Q: What does r²SCAN give for WTiSi$_2$ [Pmm2]?
A: The average DOS within approximately ±0.4 eV of the Fermi level is 0.384 states/eV per atom.

Task: estimate the PBE+D3(BJ) result for a free-standing 2D crystal of BiInSe$_2$Te [R3m] (1 layer).
Answer: energy of cleavage 0.40 J m-2

Task: estimate the r²SCAN result for ordered Hg$_{0.5}$Zn$_{0.5}$Se [P3m1].
Answer: a-axis length 4.172 angstrom and cell parameter along the c axis 13.85 angstrom

Task: estimate the rev-vdW-DF2 result for Cr$_2$O$_5$ [Pmmn] (remark: doubtful).
Answer: E$_{form}$ -1.87 eV atom⁻¹

Q: What does revPBE+D3(BJ) give for the (11$\bar{2}$0) surface plane of ordered Mg$_{0.5}$Zn$_{0.5}$S$_{0.5}$Se$_{0.5}$ [P3m1] (10.1 Å film)?
A: The electron affinity (EA) is 3.40 eV.

Q: What does LDA give for ordered Mg$_{0.5}$Zn$_{0.5}$SiO$_3$ [R3] (remark: doubtful)?
A: The hole eff. mass (directional harmonic avg.) is 2.788 mₑ.

Q: What does PBE give for NiRu$_2$Al$_3$ [P$\bar{3}$m1]?
A: The crystallographic density D$_x$ is 7.256 g/cm3, the mean NN distance is 2.541 angstrom, the a-axis length is 4.200 angstrom, the cell parameter along the c axis is 5.119 angstrom, the mean Ru–neighbor distance (8 nearest neighbors) is 2.567 angstrom and the mean Ni–neighbor distance (8 nearest neighbors) is 2.571 angstrom.

Q: What does PBEsol give for a sheet of MgZnBrCl3?
A: The mean NN distance is 2.491 angstrom, the distance between the outermost atomic planes is 3.088 angstrom, the a-axis length is 7.218 angstrom, the lattice parameter b is 12.56 angstrom, the mean Br–neighbor distance (3 nearest neighbors) is 2.598 angstrom and the mean Cl–neighbor distance (3 nearest neighbors) is 2.485 angstrom.

Task: estimate the rVV10 result for a sheet of ThTe2I2 [C2/m] (1 layer).
Answer: E$_{vac}$ − E$_{VBM}$ 5.62 eV

Task: estimate the r²SCAN result for a neutral gold-on-sodium antisite defect (next to 4 Na and 4 Sn) in Na$_2$AuSn [F$\bar{4}$3m] (32-atom cell, from the pure elements) (remark: doubtful: it includes the strain energy of another functional's geometry).
Answer: E$_{form}$ -0.13 eV

Q: What does PBEsol give for ilmenite LiNbO$_3$?
A: The calculated band-gap energy is 3.97 eV.
Experiment gives LiNbO3 (ferroelectric, congruent, R3c) an optical gap of 3.94 eV (UV-VIS absorption).

Task: estimate the PBE+D3 result for the (010) surface plane of monoclinic KO$_3$Cl [P2$_1$/m] (14.0 Å film).
Answer: specific surface energy 0.33 J m-2

Q: What does r²SCAN give for a (11$\bar{2}$0)-cut slab of SrCd$_2$Sb$_2$ (about 9 Å thick, with As for the outermost Sb)?
A: The E$_{vac}$ − E$_{VBM}$ is 3.88 eV.

Q: What does r²SCAN give for the (0001) surface of LuAl3 [P63/mmc] (4.6 Å film)?
A: The calculated band-gap energy is 0.00 eV.
Measurements on bulk LuAl3 (Pm-3m) find a band gap of 0 eV (a metal, no gap).

Q: What does HSE06@PBE give for the (010) surface plane of Ga$_2$AlAsSb$_2$ [Imm2] (8.6 Å film)?
A: The E$_{vac}$ − E$_{VBM}$ is 4.97 eV.

Q: What does PET-OMat-S (machine-learned potential) give for the (100) surface plane of B$_3$Sb$_2$As [Imm2] (5.4 Å film)?
A: The specific surface energy is 1.24 J m-2.

Q: What does LDA give for a neutral titanium vacancy (site 2 of 3) in a sheet of ordered Zr$_{0.5}$Ti$_{1.5}$Te$_2$P (20-atom cell, from the pure elements) (remark: doubtful: it includes the strain energy of another functional's geometry)?
A: The E$_{form}$ is 3.89 eV.

Q: What does r²SCAN give for B substituting for Si in willemite-II Si3N4 [I-43d] (1 in 12)?
A: The energy of substitution is 2.86 eV.

Task: estimate the PBE result for the (11$\bar{2}$0) surface plane of wurtzite SiC (6.2 Å film, hydrogen-capped).
Answer: calculated band-gap energy 3.41 eV
Measurements on bulk SiC (2H, P63mc) find a band gap of 3.3 eV (indirect).

Q: What does PBEsol give for a sheet of ZrNCl?
A: The electron affinity (EA) is 4.69 eV.

Task: estimate the r2SCAN+SOC result for the (010) surface of TaTiSi2 [Pmc21] (5.0 Å film).
Answer: electron work function 4.50 eV

Q: What does LDA give for Nb$_4$C$_5$ [I4/m] (remark: doubtful: it includes the strain energy of another functional's geometry)?
A: The E$_{form}$ is -0.02 eV atom⁻¹.

Q: What does PBE give for the (100) surface plane of LaPd$_2$Si$_2$ [I4/mmm] (4.3 Å film)?
A: The average DOS within approximately ±0.2 eV of the Fermi level is 0.768 states/eV per atom.

Q: What does PBEsol give for the (010) surface of NaCoF4 [Cmmm] (7.1 Å film)?
A: The specific surface energy is 0.15 J m-2.

Task: estimate the LDA result for NiSi [Pmmn].
Answer: average DOS within approximately ±0.4 eV of the Fermi level 0.289 states/eV per atom

Q: What does r²SCAN give for a (001)-cut slab of CaBi$_2$ (about 9 Å thick, with La for the outermost Ca) (remark: doubtful)?
A: The average DOS within approximately ±0.2 eV of the Fermi level is 0.489 states/eV per atom.

Task: estimate the PBEsol result for the (0001) surface plane of ω-Zr (11.4 Å film).
Answer: specific surface energy 2.21 J m-2
In experiments on Zr (α (hcp), P63/mmc), the mean surface energy is 1.9 J/m².

Q: What does PBE give for gallium-site tin (site 2 of 3) in ordered Ga$_{0.375}$Al$_{0.625}$As [P3m1] (1 in 9) (remark: doubtful)?
A: The total spin moment m$_s$ of the cell is 0.354 Bohr magnetons and the largest on-site spin moment is 0.041 Bohr magnetons.

Q: What does PBE give for the (10$\bar{1}$0) surface plane of ordered Hf$_{0.5}$Zr$_{0.5}$ [R$\bar{3}$m] (3.6 Å film)?
A: The average DOS within approximately ±0.2 eV of the Fermi level is 1.689 states/eV per atom.

Q: What does EAM (force field) give for the (001) surface plane of Ni$_2$Cu$_3$ [Immm] (6.3 Å film)?
A: The specific surface energy is 2.91 J m-2.

Task: estimate the PET-OMAD-S (machine-learned potential) result for Al substituting for Mg (site 1 of 3) in Mg3Zn5O8 [P3m1] (1 in 9).
Answer: energy of substitution -0.30 eV

Q: What does PBEsol give for the (10$\bar{1}$0) surface plane of hcp Sc (14.4 Å film)?
A: The electron work function is 3.57 eV.
Experimentally, Sc (hcp, P63/mmc) has a work function of 3.5 eV.